Simulation summary

rutile niobium(IV) oxide
functional: HISS
S-wave velocity of the polycrystalline material: 4.540 km s⁻¹
Debye temperature derived from elastic moduli: 669.0 K
experimental value: NbO2 (I41/a): Debye temperature = 591 K (single crystal, 295 K, from elastic constants, ultrasonic pulse transit times); NbO2 (tetragonal, I41/a): transverse speed of sound = 4.041 km/s (296 K, Hill average from single-crystal constants, ultrasonic pulse)

Sr<sub>2</sub>AuSn (space group Amm2)
functional: PBEsol
S-wave velocity of the polycrystalline material: 1.488 km s⁻¹
Debye temperature derived from elastic moduli: 157.1 K

Ca<sub>4</sub>SbBr<sub>5</sub> (space group C2/m)
functional: PBEsol
S-wave velocity of the polycrystalline material: 1.751 km s⁻¹
Debye temperature derived from elastic moduli: 181.5 K

HfZrTi2As2 (space group Cmmm)
functional: MACE-MPA-0 (machine-learned potential)
S-wave velocity of the polycrystalline material: 3.108 km s⁻¹
Debye temperature derived from elastic moduli: 398.8 K

TiSe<sub>2</sub> (titanium(IV) selenide) (space group Pa-3)
functional: r2SCAN+D3(BJ)
S-wave velocity of the polycrystalline material: 2.679 km s⁻¹
Debye temperature derived from elastic moduli: 325.7 K
experimental value: TiSe2 (hexagonal layered, charge density wave state, P-3m1): Debye temperature = 209 K (ceramic, calorimetric, low-temperature heat capacity fit)

TiNbSb (space group P4/nmm)
functional: HSE06
S-wave velocity of the polycrystalline material: 3.377 km s⁻¹
Debye temperature derived from elastic moduli: 423.6 K

Yb4SiSe3 (space group P2/c)
functional: PET-OMat-S (machine-learned potential)
S-wave velocity of the polycrystalline material: 2.183 km s⁻¹
Debye temperature derived from elastic moduli: 254.4 K

Fe2PtNiN (space group P4/mmm, No. 123), under an applied pressure of 10 GPa
functional: r²SCAN
S-wave velocity of the polycrystalline material: 2.783 km s⁻¹
Debye temperature derived from elastic moduli: 421.4 K